Computed values

1. Ga<sub>4</sub>AlAs<sub>5</sub> in #8, -2% uniaxial strain parallel to [010]: PW91 calculated minimum direct energy gap 0.426 eV [expt.: Al0.2Ga0.8As (alloy, F-43m): band gap 1.7 eV (film, host layers of quantum well solar cell)]
2. zinc-blende BP in F-43m: PBE0 calculated minimum direct energy gap 5.054 eV [expt.: BP (F-43m): smallest direct gap 4.25 eV (film, photo- and electroreflectance)]
3. TiSiO<sub>4</sub> in #3, ε = +2.25% along [010], all other strain components zero: r2SCAN meta-GGA calculated minimum direct energy gap 4.452 eV
4. AlGaP2O8 in C2: r2SCAN meta-GGA calculated minimum direct energy gap 5.745 eV
5. WMo<sub>3</sub>S<sub>8</sub> in #44: GFN1-xTB (tight binding) (remark: doubtful: it relaxed to a cell whose proportions differ from the given one's by over 8%) calculated minimum direct energy gap 1.249 eV
6. La<sub>2</sub>Y<sub>3</sub>LuO<sub>9</sub> in #8, -3% biaxial strain parallel to (100): GGA-PBE calculated minimum direct energy gap 3.752 eV
7. GaTe, sheet, -0.5% biaxial strain in its plane: GGA-PBEsol calculated minimum direct energy gap 1.468 eV
8. LiAgGa<sub>2</sub>S<sub>4</sub> in #121, -1.2% biaxial strain parallel to (001): PBEsol+D3 calculated minimum direct energy gap 1.659 eV
9. TiO<sub>2</sub> in #227: GLLB-SC calculated minimum direct energy gap 5.864 eV [expt.: TiO2 (anatase, I41/amd): smallest direct gap 3.5 eV]
10. WSe<sub>2</sub>, atomically thin sheet: HSE06 hybrid DFT calculated minimum direct energy gap 2.180 eV
11. GeSb<sub>2</sub>Se<sub>4</sub> in #160: HSEsol (remark: doubtful) calculated minimum direct energy gap 0.335 eV
12. Sr<sub>4</sub>SeS<sub>3</sub> in #221: GGA-PBEsol calculated minimum direct energy gap 2.255 eV